Computed values

AlH6LiMg (space group P-31c, no. 163); hybrid DFT (HSE06); calculated band gap: 4.5 eV
CsCr(CO3)2 (space group R-3); r2SCAN+U, at 300 K with vibrations; volume at 300 K with vibrations by r2SCAN+U: 13.98 Å³ per atom
Cl5O7Ta4 (space group Pmmm, no. 47); hybrid DFT (HSE06); calculated least direct gap: 1.83 eV
CrF9Ti2 (space group C2, no. 5); r2SCAN+U+rVV10; volume: 15 Å³/atom
Ruddlesden–Popper La2Li2O10Ti3; r2SCAN+U; volume: 12 Å³/atom
AlIn2RhS6 (space group R3, no. 146); r2SCANh; calculated least direct gap: 2.08 eV; density: 4.79 g/cm³
CoMnSe2 (space group I-42d, no. 122); DFT (r2SCAN); density: 4.92 g/cm³; energy above competing phases: 5 meV/atom; cohesive energy: 3.87 eV/atom
NaPbPt (space group Pnma, no. 62); DFT (r2SCAN); energy of formation: -0.3 eV/atom
Mg2P2Se6 (space group R-3, no. 148); hybrid DFT (HSE06); calculated least direct gap: 3.01 eV
Pb2GeTe3 (space group P3m1); the RPA on the volume (on PBE's orbitals); volume by the RPA: 31.27 Å³ per atom
Li2O4Zn3 (space group Pmn21, no. 31); DFT (r2SCAN); volume: 11 Å³/atom
CaLiNi4 (space group F-43m, no. 216); DFT (r2SCAN); calculated band gap: 0.0 eV
ErCrO3 (space group Pnma); r2SCAN+U; volume: 11 Å³/atom; vs experimental value: volume 10.83 Å³/atom (diffraction)
AuCl3Cs (space group I-42m, no. 121), non-spin-polarized; r2SCAN+rVV10; energy of formation: -1.2 eV/atom
CaLa2Os2Be2 (space group I4/mmm); r2SCAN+rVV10; volume: 24 Å³/atom
AcCs3O8V2 (space group P-3m1, no. 164); DFT (r2SCAN); density: 4.87 g/cm³; energy above competing phases: -15 meV/atom; cohesive energy: 5.46 eV/atom
Rb2Te3 (space group Pnma); r2SCAN+rVV10; bulk modulus: 16 GPa
Ca3Fe2Ir2O12 (space group P1, no. 1); r2SCAN+rVV10; energy of formation: -1.9 eV/atom
BGeY (space group I41md, no. 109); DFT (r2SCAN); volume: 16 Å³/atom
Br3Hg2Te (space group C2/m, no. 12); r2SCAN+rVV10; volume: 32 Å³/atom
VI2 (vanadium diiodide) (space group Pnma, no. 62); r2SCAN+rVV10; volume: 31 Å³/atom
As2Cs2MnTc (space group Pccm, no. 49); r2SCAN+rVV10; density: 5.70 g/cm³; cohesive energy: 3.40 eV/atom; states at Fermi level: 0.131 per eV per atom
Sn(SeO3)2 (tin(IV) selenite) (space group P21/c, no. 14); DFT (r2SCAN); volume: 15 Å³/atom
LuTaO4 (lutetium tantalate) (space group P21, no. 4), compare: structure; PBE against the same structure; energy in PBE above the lower structure in its try's report: 72 meV per atom